{"compound": "La2Co3", "space_group": "Cmce", "method": "r²SCAN", "bulk modulus [GPa]": 64}
{"compound": "monoclinic Fe2Pt5", "space_group": "C2/c", "method": "r²SCAN", "bulk modulus [GPa]": 231}
{"compound": "(NO2)8Pt(AsF6)7F6", "space_group": "P-1", "method": "r2SCAN+rVV10", "bulk modulus [GPa]": 21}
{"compound": "cubic Cs2PbBr6", "space_group": "Fm-3m", "method": "r2SCAN+rVV10", "bulk modulus [GPa]": 15}
{"compound": "Sc9Te2", "space_group": "Cmc21", "method": "r2SCAN+rVV10", "bulk modulus [GPa]": 66}
{"compound": "triclinic Mn13Ge2", "space_group": "P-1", "method": "r²SCAN", "bulk modulus [GPa]": 80}
{"compound": "monoclinic K3CdB5O10", "space_group": "P2_1/c", "method": "r²SCAN", "bulk modulus [GPa]": 27}
{"compound": "tetragonal Ni4PdPt3", "space_group": "P4/mmm", "method": "r²SCAN", "bulk modulus [GPa]": 223}
{"compound": "orthorhombic Cd3TeS2", "space_group": "Cmc2_1", "method": "r2SCAN+rVV10", "bulk modulus [GPa]": 55}
{"compound": "cubic Sc4C3", "space_group": "I-43d", "method": "r²SCAN", "bulk modulus [GPa]": 118, "observed": "bulk modulus 157 GPa"}
{"compound": "LiScSi2O6 clinopyroxene", "space_group": "C2/c", "method": "r²SCAN", "bulk modulus [GPa]": 112, "observed": "bulk modulus 111 GPa (clinopyroxene HT-C2/c)"}
{"compound": "Mn2Al13", "space_group": "P-1", "method": "r²SCAN", "bulk modulus [GPa]": 86}
{"compound": "monoclinic CuZn3InS5", "space_group": "Cm", "method": "r²SCAN", "bulk modulus [GPa]": 75}
{"compound": "O3-sodium ferrite", "method": "r2SCAN+U", "bulk modulus [GPa]": 128}
{"compound": "Cu3TaTeSe2S", "space_group": "Cm", "method": "r²SCAN", "bulk modulus [GPa]": 39}
{"compound": "Au2SnTeS2", "space_group": "Imm2", "method": "r2SCAN+rVV10", "bulk modulus [GPa]": 42}
{"compound": "hexagonal Hf2Al3C4", "space_group": "P6_3/mmc", "method": "GGA-PBEsol", "bulk modulus [GPa]": 205}
{"compound": "tetragonal TiMnPt2", "space_group": "P4/mmm", "method": "r²SCAN", "bulk modulus [GPa]": 194}
{"compound": "triclinic Ba2Ti11O24", "space_group": "P1", "method": "r²SCAN", "bulk modulus [GPa]": 128}
{"compound": "orthorhombic RbPtSi", "space_group": "Cmce", "method": "r²SCAN", "bulk modulus [GPa]": 49}
{"compound": "tetragonal La5PdSe4", "space_group": "I4/mmm", "method": "r²SCAN", "bulk modulus [GPa]": 70}
{"compound": "orthorhombic Sc2Nb3Si3", "space_group": "Amm2", "method": "r²SCAN", "bulk modulus [GPa]": 147}
{"compound": "tetragonal Cu8Ag", "space_group": "I4/mmm", "method": "r²SCAN", "bulk modulus [GPa]": 153}
{"compound": "cubic Eu2CdTl", "space_group": "Fm-3m", "method": "r2SCAN+rVV10", "bulk modulus [GPa]": 39}
{"compound": "orthorhombic CdGaON", "space_group": "Pca2_1", "method": "r²SCAN", "bulk modulus [GPa]": 149}
{"compound": "triclinic C4P2F12", "space_group": "P-1", "method": "r2SCAN+rVV10", "bulk modulus [GPa]": 12}
{"compound": "orthorhombic CsYZnTe3", "space_group": "Cmcm", "method": "r2SCAN+rVV10", "bulk modulus [GPa]": 23}
{"compound": "tetragonal Ni8Ga", "space_group": "I4/mmm", "method": "r²SCAN", "bulk modulus [GPa]": 211}
{"compound": "monoclinic Cu2Pd3Se4", "space_group": "P2_1/c", "method": "r2SCAN+rVV10", "bulk modulus [GPa]": 80}
{"compound": "Co2FeGe", "space_group": "P4/mmm", "method": "r²SCAN", "bulk modulus [GPa]": 198}
{"compound": "monoclinic ZnAu2F8", "space_group": "P2_1/c", "method": "r²SCAN", "bulk modulus [GPa]": 26}
{"compound": "orthorhombic Ho3Pt4Al4", "space_group": "Immm", "method": "r2SCAN+rVV10", "bulk modulus [GPa]": 133}